First-principles data

* AlLa2NiO6 in R-3, magnetic moments reversed on every other (10-10) plane: r2SCAN meta-GGA V/N 11.2 A^3/atom
* ZrHf2S in Cmcm: r2SCAN meta-GGA V/N 19.0 A^3/atom
* As3Ga3InN in P3m1: r2SCAN meta-GGA V/N 21.2 A^3/atom
* SnZn5Se3TeS2 in Cm: DFT (PBEsol) V/N 20.3 A^3/atom
* Hg3Se3SnTe in Amm2: DFT (PBEsol) V/N 24.6 A^3/atom
* Sc4Bi3Se in Cmmm, Immm order with 42% unlike pairs: SevenNet-0 (machine-learned potential) V/N 25.6 A^3/atom
* Hf2STe3 in P-3m1: rev-vdW-DF2 V/N 28.5 A^3/atom
* C8NbV7 in P3m1: r2SCAN meta-GGA V/N 10.3 A^3/atom
* Mo2Si in I4/mcm: r2SCAN meta-GGA V/N 14.5 A^3/atom
* AlIn2P3 in Imm2: DFT (PBEsol) V/N 23.6 A^3/atom
* O9Pb3Ti2Zr in Pm, +0.8% [001] uniaxial strain: DFT (PBEsol) V/N 13.2 A^3/atom
* ZrMnNi2 in Pmmm: SevenNet-l3i5 (machine-learned potential) (remark: not the ground state) V/N 13.8 A^3/atom
* Fe2Ni3Pt in R-3m: MACE-MPA-0 (machine-learned potential) V/N 12.1 A^3/atom
* CCoMnSi2Y2 in Cm, -2% [001] uniaxial strain: r2SCAN meta-GGA V/N 15.3 A^3/atom
* Bi2O6W in C2/m, -4.5% [010] uniaxial strain: r2SCAN meta-GGA V/N 13.8 A^3/atom; vs measured: unstrained Bi2O6W (C2/m): volume = 14.40 Å³/atom (diffraction)
* Co3MoSi4 in R3, biaxial ε∥ = -1%, (0001) plane: PET-OMat-S (machine-learned potential) V/N 12.0 A^3/atom
* As3Ca3Mg6NSb2 in P31m: r2SCAN meta-GGA V/N 24.1 A^3/atom
* HLaO in R-3m: DFT (PBEsol) V/N 15.2 A^3/atom
* BeMgO4Zn2 in I-42m: HSE06 hybrid DFT V/N 10.4 A^3/atom
* Pb3S3SnTe in Amm2: PET-OMAD-S (machine-learned potential) V/N 27.1 A^3/atom
* Ca2IrO4 in I4/mmm: r2SCAN meta-GGA V/N 12.9 A^3/atom; vs measured: Ca2IrO4 (P-62m): volume = 11.70 Å³/atom (diffraction)
* La2NaSe3 in P-3m1: vdW-DF3-opt2 V/N 27.9 A^3/atom
* Hf8Zn in I4/mmm: PET-OMat-S (machine-learned potential) V/N 21.6 A^3/atom
* K5CuO2Te in P4/mmm: r2SCAN meta-GGA V/N 28.8 A^3/atom